r2SCAN run on K2UF6 in P-62m finished: volume = 15.3 Å³/atom; vs experimental value: volume = 15.49 Å³/atom (diffraction)
r2SCAN run on In4NPSb2 in R3m, +1.5% biaxial strain in the (0001) plane finished: volume = 28.0 Å³/atom
HSEsol run on CrRuIrGa in R3m, -2% uniaxial strain along [1-100] (remark: doubtful) finished: calculated band gap = 0.23 eV
r2SCAN run on Cu4Zn5 in I4/mmm, biaxially strained by -1% in the (001) plane finished: volume = 12.6 Å³/atom
PET-OMat-S (machine-learned potential) run on Hg3ZnSTe3 in R3m finished: formation energy = -0.23 eV/atom
SCAN run on ScNbO4 in I4_1/amd finished: formation energy = -3.27 eV/atom
r²SCAN+rVV10 run on Ti2NbSn in P4_2/mmc, using the Ti2VSn cell parameters finished: density of states within about 0.4 eV of the Fermi level = 1.301 states/eV per atom
r2SCAN run on K7AgO4 in Imm2 finished: formation energy = -1.00 eV/atom
HSE06 run on BePb5S4Te2 in P3m1 finished: calculated smallest direct gap = 1.608 eV
LDA run on α-B2O3, relaxed from P3121 (remark: doubtful: it includes the strain energy of another functional's geometry) finished: formation energy = -2.74 eV/atom; vs experimental value: formation enthalpy = -302 kcal/mol (α, hexagonal, 298 K)
HSE06+D3 run on C4H4N8O2 in P2_1/c, uniaxial strain ∥ [001]: -2.4% finished: calculated band gap = 3.43 eV
rev-vdW-DF2 run on Nb2CSe2 in R-3m finished: formation energy = -0.86 eV/atom